First-principles data

monoclinic NTiZr (C2/m), (010) surface, 9.5 Å film by HSEsol => electronic density of states near the Fermi level (within about 0.2 eV) 0.561 states/eV per atom
tetragonal C2CuNa (P4/mmm) by r2SCAN meta-GGA => formation energy per atom 0.23 eV per atom
stannite-type Ag2S4SnZn, Ti incorporated on the Sn sublattice, 1 in 4 by HSE06 hybrid DFT => calculated largest E_g near the Fermi energy 1.733 eV, calculated E_gap (HOMO-LUMO) 1.733 eV
rhombohedral Cd6HgSe7 (R3m), neutral Li interstitial, 42-atom cell, from the pure elements by optB88-vdW (remark: doubtful: it includes the strain energy of another functional's geometry) => formation energy E_f -0.83 eV
elpasolite-type F6FeK2Li, neutral F self-interstitial, 30-atom cell by DFT (PBEsol) => calculated largest E_g near the Fermi energy 0.563 eV, calculated E_gap (HOMO-LUMO) 0.000 eV
orthorhombic Ag6CuPt7 (Amm2) by r2SCAN meta-GGA => formation energy per atom -0.04 eV per atom
Rb2RuI6 (Fm-3m), (111) surface, 12.7 Å film by r2SCAN meta-GGA => highest spin magnetic moment among all atomic sites 1.514 Bohr magnetons
monoclinic SSiTe (P21/c), two-dimensional (2D) nanosheet, 1 layer by rev-vdW-DF2 => ionization potential 5.70 eV
monoclinic AsGa4InP4 (Cm), (010) surface, 5.9 Å film by DFT (PBEsol) => ionization potential 5.30 eV
rhombohedral Ga4Ir2Sc (R-3m) by PET-MAD-S 1.6 (machine-learned potential) => G_VRH 37.06 GPa, Young's modulus (Voigt–Reuss–Hill average) 101.7 GPa, elastic stiffness c11 217.5 GPa, elastic stiffness c12 129.9 GPa, elastic stiffness c13 74.76 GPa, elastic stiffness c33 204.8 GPa
LaYTaNbO8 (C2) by r2SCAN meta-GGA => harmonic mean of the directional hole effective masses 1.813 m_e, mixing enthalpy with respect to C2 La2TaNbO8 and C2 Y2TaNbO8 13.27 meV/atom
tetragonal B2V3 (P4/mbm), Pb incorporated on the vanadium sublattice (6-fold site), 1 in 18 by rVV10 (remark: doubtful: it includes the strain energy of another functional's geometry) => energy of substitution 7.17 eV
HfSn4Se10 (C2/m), Sb substituting for Se (site 4 of 5), 1 in 20 by r²SCAN+D3(BJ) => energy of substitution 1.78 eV
ZrPdAg (I4mm) by DFT-LDA => electronic density of states near the Fermi level (within about 0.2 eV) 0.495 states/eV per atom, mean Fermi velocity ⟨v_F⟩ 4.370 10⁵ m/s
monoclinic As5Ga6P (C2), (100) surface, 6.0 Å film by HSE06 hybrid DFT => ionization potential 5.53 eV
tetragonal HgS (P42/mnm), (001) surface, 12.5 Å film by r²SCAN-L (remark: doubtful: it includes the strain energy of another functional's geometry) => surface energy σ 0.27 J/m2
tetragonal AgLiMoO4 (I-4) by r²SCAN+rVV10 => atomic volume 15.3 Å³/atom
TlGeVCl6 (P312), neutral Cl vacancy, 27-atom cell by r²SCAN+rVV10 => calculated largest E_g near the Fermi energy 1.224 eV, calculated E_gap (HOMO-LUMO) 0.123 eV
trigonal NiPtSr6 (P312) by r2SCAN meta-GGA (remark: doubtful: the average over energy may be far from the value at the Fermi level itself, and can even change the other way) => electronic density of states near the Fermi level (within about 0.4 eV) 0.647 states/eV per atom
hexagonal LaNi6Si4 (P-6m2) by r²SCAN+rVV10 => electronic density of states near the Fermi level (within about 0.4 eV) 0.544 states/eV per atom
tetragonal Bi8PdRh2Zn (I4/mmm) by r2SCAN meta-GGA => atomic volume 26.1 Å³/atom
Ba2Fe2OSe2F2 (I4/mmm), (100) surface, 4.1 Å film by HISS => net magnetization 0.89 μ_B/atom
orthorhombic Ag2F5Zn (Cmcm), (001) surface, 10.6 Å film by SOGGA => electronic density of states near the Fermi level (within about 0.2 eV) 0.658 states/eV per atom
tetragonal IrNi (I41/amd), (001) surface, 11.2 Å film by r²SCAN+rVV10 => electronic density of states near the Fermi level (within about 0.2 eV) 1.393 states/eV per atom
cubic FeSi2 (Fm-3m), (110) surface, 7.6 Å film by WC => WF 4.82 eV [observed: FeSi2 (Cmce): work function = 4.7 eV (film, ultraviolet photoelectron spectroscopy)]
tetragonal Mn2SiW (P4/mmm), Ge incorporated on the Si sublattice, 1 in 8 by BLYP (remark: doubtful) => net spin magnetic moment per cell 0.436 Bohr magnetons, highest spin magnetic moment among all atomic sites 0.035 Bohr magnetons
tetragonal Br4Cs2Mg (I4/mmm), (100) surface, 10.7 Å film by DFT-LDA => surface energy σ 0.22 J/m2
tetragonal AmClO (P4/nmm), (101) surface, 6.8 Å film by HSE06 hybrid DFT => ionization potential 4.53 eV
tetragonal CN2NbTi2 (I4mm), (110) surface, 10.7 Å film by rVV10 (remark: doubtful: it includes the strain energy of another functional's geometry) => surface energy σ 1.57 J/m2
triclinic Ga2S5Te (P1) by HSE06 hybrid DFT => calculated E_gap 2.57 eV
tetragonal CrIr3La2P4 (P-4m2), neutral Cr on the P site (site 1 of 3), 30-atom cell by PBEsol+DMFT (remark: not the ground state) => max. long-lived d moment (PM state) 2.736 Bohr magnetons, largest instantaneous d-shell magnetic moment 3.180 Bohr magnetons
hexagonal CrMnRh6 (P-6m2), neutral Cr on the Rh site (site 2 of 2), 24-atom cell by r2SCAN meta-GGA => average outward relaxation of the first-neighbor shell around the defect -0.004 Å, max. displacement of host atoms 0.090 Å